| Formula | Symmetry | System | Theory | Remark | Result | expt. |
|---|---|---|---|---|---|---|
| simple cubic elemental antimony | - | - | SCAN | - | mean Fermi velocity ⟨v_F⟩ 16.25 10⁵ m/s | - |
| LiIr | P-6m2 | +4.5% shear strain between [0001] and [11-20] | DFT-PBEsol | doubtful | mean Fermi velocity ⟨v_F⟩ 4.989 10⁵ m/s | - |
| tetragonal aluminium antimonide | P4/mmm | in the unit cell of GaSb | rVV10 | doubtful | mean Fermi velocity ⟨v_F⟩ 9.586 10⁵ m/s | - |
| cubic LiTl | Fd-3m | in the unit cell of LiCd | DFT (LDA) | doubtful | mean Fermi velocity ⟨v_F⟩ 8.857 10⁵ m/s | - |
| trigonal Ge3C | P3m1 | under biaxial strain of +1.6% in the (0001) plane | WC | doubtful | mean Fermi velocity ⟨v_F⟩ 4.191 10⁵ m/s | - |
| trigonal ordered W0.5Mo0.5N | P3m1 | under biaxial strain of +1% in the (10-10) plane | revPBE | doubtful | mean Fermi velocity ⟨v_F⟩ 3.459 10⁵ m/s | - |
| hexagonal manganese(II) telluride | P63/mmc | - | DFT-PBE | - | mean Fermi velocity ⟨v_F⟩ 3.363 10⁵ m/s; largest single-site spin moment (m_max) 3.672 μ_B | ordered moment = 4.35 μB (single crystal, for Mn, single-crystal neutron diffraction at 90 K) |
| face-centered cubic aluminium | - | - | DFT-r2SCAN | doubtful | mean Fermi velocity ⟨v_F⟩ 14.87 10⁵ m/s | - |
| hexagonal NiCu | P-6m2 | - | DFT-PBEsol | - | mean Fermi velocity ⟨v_F⟩ 3.442 10⁵ m/s; structural energy difference relative to the P4/mmm form -22.22 meV per atom | - |
| rocksalt silver monofluoride | - | - | DFT-PBE | - | mean Fermi velocity ⟨v_F⟩ 2.104 10⁵ m/s | - |
| rhombohedral BiBPAs | R3m | - | DFT-PBEsol | doubtful | mean Fermi velocity ⟨v_F⟩ 5.843 10⁵ m/s | - |
| Pb2Al | I4/mmm | - | DFT-PBEsol | doubtful | mean Fermi velocity ⟨v_F⟩ 9.019 10⁵ m/s | - |
| tetragonal NiAg3 | P4/mmm | - | LAK | - | mean Fermi velocity ⟨v_F⟩ 6.126 10⁵ m/s | - |
| hexagonal ordered Hf0.5Zr0.5N | P-6m2 | - | DFT-r2SCAN | doubtful | mean Fermi velocity ⟨v_F⟩ 5.910 10⁵ m/s | - |
| tetragonal LuPb2 | I4/mmm | - | TPSS | doubtful | mean Fermi velocity ⟨v_F⟩ 6.608 10⁵ m/s | - |
| hexagonal NiCuAl2 | P-6m2 | - | DFT-PBEsol | doubtful | mean Fermi velocity ⟨v_F⟩ 5.664 10⁵ m/s | - |